Simulation summary

crystal  symmetry  system  observed  method  volume per atom [Å3/atom]
RuB2  Pmmn  -  volume = 8.97 Å³/atom (diffraction)  vdW-DF3-opt1  8.9
monoclinic K2CaIBr3  Cm  uniaxially strained by +2% along [010]  -  MS0  36.1
trigonal PtNiCuAl3  P3m1  -  -  MACE-MPA-0 (machine-learned potential)  13.2
monoclinic K2Na2SiO4  C2/m  -  -  r²SCAN-L  13.6
tetragonal ordered Ge0.75Si0.25  P-4m2  -  -  PET-OMAD-S (machine-learned potential)  22.0
tetragonal CaPt3B  P4mm  -  -  PET-OMAD-S (machine-learned potential)  15.4
orthorhombic RuPt5  Cmmm  -  -  DFT (r2SCAN)  15.0
tetragonal Ba4SbTe2Cl  I4/mmm  -  -  vdW-DF-cx  40.8
diindium pentatelluride(I)  Cc  -  In2Te5 (C2/c): volume = 35.19 Å³/atom (diffraction)  HSE06+D3(BJ)  32.3
tetragonal Sc3Ru2Si  P4/mmm  -  -  r²SCAN+D3(BJ)  16.4
monoclinic ordered Sn0.375Ge0.625  Cm  -  -  GFN1-xTB (tight binding)  27.1
TaRu2Cu  I-4m2  -  -  hybrid DFT (HSE06)  14.0
trigonal TaSi5C4Ge2  P3m1  -  -  hybrid DFT (HSE06)  13.5
orthorhombic ZrRhPdAu  Pmmm  uniaxially strained by +1.6% along [010]  -  PET-MAD-S 1.6 (machine-learned potential)  16.4
tetragonal La2ScInN  P4/mmm  -  -  hybrid DFT (HSE06)  24.2
cubic Y2AgAu  Fm-3m  -  -  DFT-PBEsol  22.6